DFT results

Tl2Sn3O7(001) (#2) | DFT-r2SCAN | ionization energy 5.66 eV
cubic Cs2AgBiCl6(111) | vdW-DF3-opt2 | ionization energy 5.54 eV; vs measured: Cs2AgBiCl6 (Fm-3m): ionisation energy = 6 eV (film, UPS)